We ran HSE06 on Hg2Zn3GeP2Se4 (P-4m2) and found that its calculated minimum direct energy gap is 0.52 eV and its bandgap calculated with spin–orbit coupling (SOC) is 0.47 eV.

When BiSbS3 (Pnma) is calculated with HSE06, the calculated minimum direct energy gap is 1.78 eV and the bandgap calculated with spin–orbit coupling (SOC) is 1.37 eV.

We ran HSE06 on HfTaN3 (Ibca) and found that its calculated minimum direct energy gap is 1.68 eV.

We ran HSE06+D3 on Ag2CdSiSe3S (Cm) and found that its calculated minimum direct energy gap is 1.72 eV, its bandgap calculated with spin–orbit coupling (SOC) is 1.59 eV, its density is 5.46 g/cm³ and its energy relative to competing phases is 39 meV per atom.

When NaScSi2O6 (C2/c) is calculated with HSE06, the calculated minimum direct energy gap is 7.25 eV.

When BiInSe3 (P321) is calculated with r2SCAN+rVV10, the calculated minimum direct energy gap is 1.04 eV.

When Li2Sn3O7 (P-1) is calculated with HSE06, the calculated minimum direct energy gap is 4.03 eV.

We ran HSE06+D3 on silver difluoride (Fmm2, no. 42) and found that its calculated minimum direct energy gap is 2.80 eV, its bandgap calculated with spin–orbit coupling (SOC) is 2.59 eV, its density is 5.53 g/cm³ and its energy relative to competing phases is 80 meV per atom. When AgF2 (Pbca) is measured, the density is 5.942 g/cm³ (293 K). When AgF2 (alpha-AgF2, Pbca) is measured, the band gap is 2.2 eV (ceramic, spectroscopic ellipsometry).

We ran HSE06 on SnSiF6 (R-3) and found that its calculated minimum direct energy gap is 6.16 eV.

When Sr2MnTaO6 (I4/m) is calculated with HSE06, the calculated minimum direct energy gap is 2.85 eV.

We ran r2SCAN on KS₃Sb (P2₁, no. 4) and found that its calculated minimum direct energy gap is 1.94 eV and its bandgap calculated with spin–orbit coupling (SOC) is 1.87 eV.

When SrSi(BO3)2 (R-3) is calculated with HSE06, the calculated minimum direct energy gap is 7.67 eV.

We ran HSE06 on tin(IV) selenide (P6₃mc, no. 186) and found that its calculated minimum direct energy gap is 0.84 eV and its bandgap calculated with spin–orbit coupling (SOC) is 0.74 eV. Experimentally, SnSe2 (CdI2 type, P-3m1) has a smallest direct gap of 1.62 eV (single crystal, 300 K, forbidden direct transitions, optical absorption edge). Experimentally, SnSe2 (P-3m1) has a band gap of 1.2 eV (300 K, optical absorption).

We ran HSE06 on BiCu₂SbSe₄ (Pmn2₁, no. 31) and found that its calculated minimum direct energy gap is 1.31 eV.

We ran HSE06 on Cd₂MgSe₂Te (Cmc2₁, no. 36) and found that its calculated minimum direct energy gap is 2.18 eV and its bandgap calculated with spin–orbit coupling (SOC) is 1.98 eV.

When CaO₇Te₂ (P2₁2₁2₁, no. 19) is calculated with HSE06, the calculated minimum direct energy gap is 3.62 eV.

We ran HSE06 on AsLaLi₆Sb₂ (R3m, no. 160) and found that its calculated minimum direct energy gap is 1.39 eV and its bandgap calculated with spin–orbit coupling (SOC) is 0.49 eV.

When LiAl5Sb5I (Pmn21) is calculated with HSEsol, the calculated minimum direct energy gap is 1.76 eV, the density is 4.16 g/cm³ and the energy relative to competing phases is 49 meV per atom.

When SeTe₃Th₂ (P2₁/m, no. 11) is calculated with HSE06, the calculated minimum direct energy gap is 0.45 eV and the bandgap calculated with spin–orbit coupling (SOC) is 0.13 eV.

When MgMoN₂ (P6₃/mmc, no. 194) is calculated with HSEsol, the calculated minimum direct energy gap is 2.45 eV, the bandgap calculated with spin–orbit coupling (SOC) is 1.22 eV, the density is 6.58 g/cm³ and the energy relative to competing phases is -275 meV per atom.

We ran HSE06 on Ga2Al4O9 (C2/c) and found that its calculated minimum direct energy gap is 6.57 eV, its bandgap calculated with spin–orbit coupling (SOC) is 6.39 eV, its density is 4.90 g/cm³ and its energy relative to competing phases is 20 meV per atom.

When GeK₂Si₁₀ (Ama2, no. 40) is calculated with HSE06, the calculated minimum direct energy gap is 0.06 eV, the density is 2.60 g/cm³ and the energy relative to competing phases is 73 meV per atom.

When Cu₆S₂Se (Fd3̄m, no. 227) is calculated with HSE06, the calculated minimum direct energy gap is 0.31 eV.

We ran r2SCAN+D4 on Bi2MoO5Cl2 (C2/m) and found that its calculated minimum direct energy gap is 2.61 eV.

We ran HSE06 on AsCa₂LiSe (P6₃/mmc, no. 194) and found that its calculated minimum direct energy gap is 2.93 eV and its bandgap calculated with spin–orbit coupling (SOC) is 1.95 eV.

We ran HSE06 on Mg₃N₂O₆Sc₄ (I4/mmm, no. 139) and found that its calculated minimum direct energy gap is 2.60 eV.

We ran HSE06 on O₁₇Ra₉Sn₄ (I4̄, no. 82) and found that its calculated minimum direct energy gap is 3.29 eV.

We ran HSE06 on BeO₂Zn (I4̄2d, no. 122) and found that its calculated minimum direct energy gap is 4.61 eV, its density is 4.92 g/cm³ and its energy relative to competing phases is 55 meV per atom.

We ran HSE06 on H₁₂KMg₄Na₃ (Im3̄, no. 204) and found that its calculated minimum direct energy gap is 4.24 eV.

We ran HSE06 on BeZrN2 (P3m1) and found that its calculated minimum direct energy gap is 3.61 eV and its bandgap calculated with spin–orbit coupling (SOC) is 2.94 eV.

When Ga2Al7As9 (P63cm) is calculated with HSE06, the calculated minimum direct energy gap is 2.22 eV and the bandgap calculated with spin–orbit coupling (SOC) is 2.11 eV.

When Cd₆GeTe₈ (F4̄3m, no. 216) is calculated with HSE06, the calculated minimum direct energy gap is 0.18 eV.